Computed values

| formula | symmetry | system | functional | computed band gap [eV] | experiment |
|---|---|---|---|---|---|
| InGaSe (62.5% In) | P-6m2, No. 187 | configurationally random alloy | HSE06 hybrid DFT | 1.35 | - |
| Ba2Mn0.5Zn0.5ReO6 | Fm-3m, No. 225 | configurationally random alloy | HSE06 hybrid DFT | 1.16 | - |
| Gd0.5Y0.5TaO4 | C2/c, No. 15 | configurationally random alloy | HSE06 hybrid DFT | 5.73 | - |
| CuGaSSe | I-42d, No. 122 | configurationally random alloy | HSE06 hybrid DFT | 1.71 | undoped CuGaSSe (I-42d): band gap = 2.08 eV (experimental value quoted from Samanta) |
| CuPt-ordered In2SbAs | R3m | - | r2SCAN+rVV10 | 0.00 | InAs0.50Sb0.50 (alloy, zinc blende, F-43m): band gap = 0.11 eV (film, 5 K, magneto-infrared transmission) |
| AgCu3In4Te8 | P1, No. 1 | - | r2SCAN+rVV10 | 0.46 | - |
| Ba2Sn0.722Zr0.278O4 | I4/mmm, No. 139 | configurationally random alloy | HSE06 hybrid DFT | 4.72 | - |
| Ca0.25Sr0.75SiO3 | P-1, No. 2 | configurationally random alloy | HSE06 hybrid DFT | 6.25 | - |
| AlNb0.25Ta0.75O4 | C2/m, No. 12 | configurationally random alloy | HSE06 hybrid DFT | 5.41 | - |
| AlP0.923N0.077 | F-43m, No. 216 | configurationally random alloy | HSE06 hybrid DFT | 2.15 | - |
| Zr0.743Ce0.257O2 | Fm-3m, No. 225 | configurationally random alloy | HSE06 hybrid DFT | 3.67 | - |
| Sb2S1.125Se1.875 | Pnma, No. 62 | configurationally random alloy | HSE06 hybrid DFT | 1.59 | - |
| Ni0.5Fe0.5WO4 | P2/c | random alloy | HSE06 hybrid DFT | 2.12 | - |
| Ca2Ge0.75Si0.25O4 | Pnma, No. 62 | configurationally random alloy | HSE06 hybrid DFT | 5.52 | - |
| B1 InSe | - | - | r2SCAN meta-GGA | 0.00 | InSe (γ): band gap = 1.25 eV (direct, bulk) |
| ZnO0.979Te0.021 | P63mc, No. 186 | configurationally random alloy | HSE06 hybrid DFT | 1.82 | - |
| Sc2Te2.688S0.312 | Fddd, No. 70 | configurationally random alloy | HSE06 hybrid DFT | 0.66 | - |
| Ag3InBr8 | C2/m, No. 12 | - | r2SCAN+rVV10 | 0.00 | - |
| Lu0.25Bi0.75VO4 | I41/a, No. 88 | configurationally random alloy | HSE06 hybrid DFT | 3.44 | - |
| Rb2AgAs3Se6 | P21/c, No. 14 | - | r2SCAN+rVV10 | 1.58 | - |
| Ge(Se0.625S0.375)2 | Fdd2, No. 43 | configurationally random alloy | HSE06 hybrid DFT | 2.73 | - |
| CuAl0.25B0.75Se2 | I-42d, No. 122 | configurationally random alloy | HSE06 hybrid DFT | 2.52 | - |
| (La0.125Gd0.875)2O3 | P-3m1, No. 164 | configurationally random alloy | HSE06 hybrid DFT | 5.49 | - |
| Cu1.917Ag1.083PSe4 | Pmn21, No. 31 | configurationally random alloy | HSE06 hybrid DFT | 1.14 | - |